Computed values

* tetragonal intermetallic CoNi3Cu4 (P4mm, no. 99), cadmium-on-copper substitution (site 2 of 3), 1/16 substitution: DFT-PBEsol substitution energy 0.46 eV
* CdHgZnS3 (P21), (100) surface, 18.1 Å film: HISS calculated smallest direct gap 2.608 eV
* CaCrO3 (Pnma), (001) surface, 5.2 Å film: vdW-DF-C09 (remark: not the ground state) net moment 0.40 μB per atom
* ε-iron monosilicide: optB88-vdW calculated gap between filled and empty levels 0.178 eV
* (101) tetragonal tricalcium aluminate surface (I4/mmm, no. 139), 3.6 Å slab: DFT-HSE06 electron affinity 1.89 eV
* tetragonal magnesium tin oxide Mg3Sn5O8 (P4mm, no. 99): DFT (LDA) (remark: doubtful: it includes the strain energy of another functional's geometry) energy of formation -1.91 eV per atom
* trigonal intermetallic CoAl5 (P-3m1, no. 164), germanium-on-aluminum substitution (site 2 of 3), 1/20 substitution: DFT-PBEsol density of states within about 0.4 eV of the Fermi level 0.524 states/eV per atom, spin polarisation near the Fermi level -11.93 %, net spin moment of the cell 1.645 μB, largest spin moment on one atom 0.468 μB
* Fe3Pt5Ni2 (P2/m): PBEsol+DMFT calculated band gap 0.00 eV
* orthorhombic silicon diselenide, cadmium-on-silicon substitution, 1/12 substitution: r2SCAN+rVV10 (remark: doubtful: it includes the strain energy of another functional's geometry) substitution energy 2.40 eV
* (100) tetragonal rubidium palladium hydride Rb2PdH4 surface (I4/mmm, no. 139), 12.0 Å slab: SOGGA ionization potential 4.46 eV
* tetragonal strontium calcium germanide SrCaGe (P4/nmm, no. 129): DFT-r2SCAN volume 31.7 Å³ per atom [observed: SrCaGe (Pnma): volume = 30.77 Å³/atom (diffraction)]
* SrAu2P (I-4m2), (100) surface, 4.3 Å film: DFT-PBEsol density of states within about 0.2 eV of the Fermi level 0.507 states/eV per atom
* (100) tetragonal intermetallic PtCu3 surface (I4/mmm, no. 139), 5.6 Å slab: MVS work function 4.68 eV
* NiAu2Zn (P4mm), (110) surface, 4.0 Å film: DFT-PBEsol work function 4.98 eV
* tetragonal intermetallic FeIr5In4 (P4/mmm, no. 123): MACE-MPA-0 (machine-learned potential) volume 16.4 Å³ per atom
* tetragonal intermetallic Sc2ZrTiCo4 (P4/mmm, no. 123): DFT-PBEsol (remark: doubtful) net moment 0.12 μB per atom
* Pt3Pd13 (Amm2), Au substituting for Pd (site 2 of 7), 1 in 26: DFT-PBEsol density of states within about 0.4 eV of the Fermi level 1.627 states/eV per atom
* monoclinic intermetallic Ta3Mo8 (C2/m, no. 12), hafnium-on-tantalum substitution (site 2 of 2), 1/9 substitution: DFT-HSE06 density of states within about 0.4 eV of the Fermi level 0.396 states/eV per atom
* LaZn5Ga7 (C2), neutral O interstitial, 26-atom cell: DFT-r2SCAN density of states within about 0.4 eV of the Fermi level 0.338 states/eV per atom
* monoclinic cadmium zinc tin oxide Cd3ZnSn2O8 (Pm, no. 6): DD-r2SCANH calculated widest gap near the Fermi level 3.027 eV, calculated gap between filled and empty levels 3.027 eV
* La2YPt4Ga3 (C222), Ge substituting for Ga (8-fold site), 1 in 9: DFT-PBEsol density of states within about 0.4 eV of the Fermi level 0.629 states/eV per atom
* NbFeGe (Pnma): DFT-PBEsol density of states within about 0.4 eV of the Fermi level 0.835 states/eV per atom
* Cd2Zn3SeSTe3 (Cm): DFT-r2SCAN density 5.432 g/cm³, mean distance to the nearest neighbour 2.566 Å, lattice constant a 35.25 Å, lattice constant b 4.288 Å, lattice constant c 7.418 Å, β of the conventional cell 94.10 °
* tetragonal intermetallic WPdNi6 (P4/mmm, no. 123), neutral vacancy on the tungsten sublattice, 32-site supercell: DFT-r2SCAN mean outward shift of the defect site's first shell of neighbours -0.043 Å, largest shift of a host atom 0.054 Å
* trigonal titanium tantalum tungsten nitride TiTa2WN4 (P3m1, no. 156), niobium-on-tantalum substitution (site 1 of 2), 1/8 substitution: DFT-r2SCAN lattice constant a 2.903 Å, lattice constant c 11.36 Å, mean distance from the doped site to its 6 nearest neighbours 2.226 Å, change in volume per atom 0.046 %
* (11-20) hexagonal zirconium chromium aluminum carbide ZrCrAlC surface (P-6m2, no. 187), 7.7 Å slab: BLYP (remark: doubtful: it includes the strain energy of another functional's geometry) surface energy 1.35 J/m²
* tetragonal rubidium potassium fluoride Rb4KF5 (I4/mmm, no. 139): DFT-r2SCAN volume 21.7 Å³ per atom
* (10-10) hexagonal barium chromium sulfide BaCrS3 surface (P63/mmc, no. 194), 5.7 Å slab: DFT-r2SCAN net moment 0.40 μB per atom
* In5AlP6 (Pmm2), neutral Al-on-In antisite (site 3 of 3), 24-atom cell, from the pure elements: DFT-r2SCAN defect formation energy -0.62 eV
* monoclinic aluminum sulfide (C2/m, no. 12), neutral aluminum-on-sulfur antisite (site 3 of 3), 60-site supercell: AM05 net spin moment of the cell 1.005 μB, largest spin moment on one atom 0.086 μB
* trigonal Mo2S5Te3V2 (P3m1, no. 156), neutral vanadium-on-molybdenum antisite (next to 6 Te), 36 atoms per supercell, pure elements as reference: rVV10 defect formation energy 0.06 eV
* trigonal magnesium orthosilicate (P-3m1, no. 164), indium-on-silicon substitution, x_In = 25%: r2SCAN+D3(BJ)-ATM net spin moment of the cell 1 μB, largest spin moment on one atom 0.270 μB